{"compound": "Ni3Fe", "space_group": "R-3m", "lab value": "Ni3Fe (Pm-3m): volume 11.14 Å³/atom (diffraction)", "method": "DFT (PBEsol)", "volume per atom [Å3/atom]": 11}
{"compound": "BaCdFeH6", "space_group": "F-43m", "method": "optB88-vdW", "volume per atom [Å3/atom]": 11}
{"compound": "K2CoP2O7", "space_group": "P-421m", "method": "PBE+U", "volume per atom [Å3/atom]": 15}
{"compound": "Ir3Pt", "space_group": "Cmmm", "system": "+0.8% uniaxial strain parallel to [100]", "method": "DFT (PBE)", "volume per atom [Å3/atom]": 15}
{"compound": "ScVNb2O8", "space_group": "C222", "method": "DFT (PBEsol)", "volume per atom [Å3/atom]": 12}
{"compound": "MgHgSe2", "space_group": "P-4m2", "method": "DFT-LDA", "volume per atom [Å3/atom]": 27}
{"compound": "OsTe2", "space_group": "Pa-3", "lab value": "volume 21.81 Å³/atom (diffraction)", "method": "PET-MAD-S 1.6 (machine-learned potential)", "volume per atom [Å3/atom]": 22}
{"compound": "cubic caesium manganese fluoride", "space_group": "Pm-3m", "method": "r2SCAN meta-GGA", "remark": "not the ground state", "volume per atom [Å3/atom]": 16}
{"compound": "SrFe2PbO6", "space_group": "P4/mmm", "system": "at 4 GPa", "method": "DFT-LDA", "volume per atom [Å3/atom]": 10}
{"compound": "NdRh3C", "space_group": "Pm-3m", "method": "DFT (PBEsol)", "volume per atom [Å3/atom]": 15}
{"compound": "BaSrHf2O6", "space_group": "Cmmm", "system": "+1.5% uniaxial strain parallel to [100]", "method": "DFT (PBEsol)", "volume per atom [Å3/atom]": 14}
{"compound": "CdZnTe2", "space_group": "P3m1", "method": "bond-order (force field)", "volume per atom [Å3/atom]": 31}
{"compound": "thortveitite-type indium digermanate", "system": "-0.5% uniaxial strain parallel to [001]", "lab value": "unstrained In2Ge2O7 (C2/m): volume 12.54 Å³/atom (diffraction)", "method": "DFT (PBEsol)", "volume per atom [Å3/atom]": 13}
{"compound": "HfWTe8", "space_group": "P422", "method": "PET-OMat-S (machine-learned potential)", "volume per atom [Å3/atom]": 30}
{"compound": "SiSn", "space_group": "Fm-3m", "method": "r2SCAN meta-GGA", "volume per atom [Å3/atom]": 22}
{"compound": "Sc2GeSb2Se7", "space_group": "P-3m1", "system": "under biaxial strain of -0.75% in the (0001) plane", "method": "rev-vdW-DF2", "volume per atom [Å3/atom]": 25}